We ran PBEsol on O6 Sr3 V2 [No. 139] (remark: doubtful) and found that its bulk modulus B is 133 GPa.
We ran vdW-DF-cx on Mg4 S3 Se2 Zn1 [No. 160] (+1% isotropic strain within the (0001) plane) and found that its computed direct gap E_g,dir is 2.261 eV.
When Al3P2As [Pmn21] is calculated with PBEsol (remark: without LO-TO splitting), the highest-frequency Γ mode without LO–TO splitting is 448 cm-1.
When 2H-tungsten diselenide (+4.5% shear, axes [11-20] and [0001]) is calculated with HSE06+D3 (remark: without LO-TO splitting), the highest-frequency Γ mode without LO–TO splitting is 323 cm-1. As measured, unstrained WSe2 (P63/mmc) has a highest zone-centre phonon of 310 cm⁻¹ (resonant Raman scattering).
When KAgO2 [C2/c] (+1% biaxial strain in the (001) plane) is calculated with r2SCAN+D4, the lowest zone-centre optic mode frequency (negative when imaginary) is 98.41 cm-1, the average high-frequency dielectric constant is 3.760 and the static refractive index n(0) averaged over directions is 1.939.
When La2 S1 Se2 [No. 166] is calculated with HSE06+D3(BJ), the ω_max(Γ) of the simulation cell is 235.7 cm-1.
When C2 Ge1 Si1 [No. 187] (under uniaxial strain of +1% in the [11-20] direction, other dimensions fixed) is calculated with r2SCAN+D3(BJ), the energy difference ΔE with respect to the unstrained lattice is 2.207 meV atom⁻¹ and the uniaxial stress σ (positive in tension) is 4.838 GPa.
We ran vdW-DF3-opt1 on Au1 Pd1 [No. 59] and found that its density of electronic states g(E) within roughly 0.2 eV on either side of the Fermi level is 0.929 states/eV per atom.
When BaPbI [R-3m] (+2% uniaxial strain along [11-20]) is calculated with r2SCAN+D3(BJ), the c-axis length is 36.76 angstrom, the density ρ is 5.928 g/cm³, the mean nearest-neighbour (NN) spacing is 3.314 angstrom, the shortest Ba nearest-neighbour distance is 3.419 angstrom, the first-shell Ba bond distance (max.) is 3.546 angstrom and the average transverse strain is -0.781 %.
When Hf1 Ir1 Li1 Sn1 [No. 216] is calculated with PBEsol, the harmonic mean of the directional hole effective masses is 0.636 m0, the G_Hill is 81.25 GPa, the Young's modulus E in the Hill approximation is 207.8 GPa, the C11 is 225.2 GPa and the C12 is 122.5 GPa.
When Mg1 O6 Si1 Y2 [No. 148] is calculated with r2SCAN (remark: doubtful), the harmonic mean of the directional hole effective masses is 1.971 m0.
We ran r2SCAN on antiperovskite Sc3SnC and found that its ΔE_f is -0.94 eV atom⁻¹.
We ran r2SCAN on Al1 C2 Ti2 V1 [No. 156] and found that its volume is 12.0 A^3/atom.
We ran r2SCAN on Ba2Ag5LaSe5S [Cm] (-0.5% biaxial strain in the (010) plane) and found that its computed band gap is 1.54 eV.
When Au1 I2 Rb3 [No. 139] is calculated with PET-OMat-S (machine-learned potential), the volume is 50.5 A^3/atom.
When BaSrAuSb [F-43m] is calculated with PBEsol, the C44 is 17.24 GPa, the polycrystalline Poisson's ratio ν (Hill average) is 0.280, the longitudinal sound speed in the polycrystalline material is 3.051 km/s, the transverse sound velocity v_t of the polycrystalline aggregate is 1.688 km/s and the Θ_D (elastic) is 177.5 K.
When Co2 Pb1 Sn3 [No. 42] (pressure: 4 GPa) is calculated with PBEsol, the density of electronic states g(E) within roughly 0.2 eV on either side of the Fermi level is 0.511 states/eV per atom.
When CdHgC4N4S4 [I-4] is calculated with r2SCAN+SOC, the ΔE_f is 0.11 eV atom⁻¹.
We ran SOGGA11 on Bi1 Br1 Ca4 Te2 [No. 139] (remark: without LO-TO splitting) and found that its highest-frequency Γ mode without LO–TO splitting is 176 cm-1.
We ran PBEsol on Cu1 Hf2 V3 [No. 166] and found that its lowest zone-centre optic mode frequency (negative when imaginary) is 123.4 cm-1.
We ran MACE-MPA-0 (machine-learned potential) on O9 Sn1 Sr3 Ti2 [No. 164] and found that its volume is 12.7 A^3/atom.
When Ga2 Mg1 O6 Ti1 [No. 146] (in the unit cell of MgAl2TiO6) is calculated with MACE-MPA-0 (machine-learned potential) (remark: without LO-TO splitting), the highest-frequency Γ mode without LO–TO splitting is 740 cm-1.
When thallous nitrate (TlNO3) [No. 160] is calculated with PBEsol (remark: doubtful), the volume is 16.8 A^3/atom. Experimentally, TlNO3 (Pnma) has a volume of 15.61 Å³/atom (300 K, diffraction).
We ran rVV10 on GaSe [C2/m] (on the lattice of GaTe) (remark: without LO-TO splitting) and found that its highest-frequency Γ mode without LO–TO splitting is 266 cm-1. Experiment gives unstrained GaSe (ε, P-6m2) a highest zone-centre phonon of 308 cm⁻¹ (298 K, A1' mode, Raman).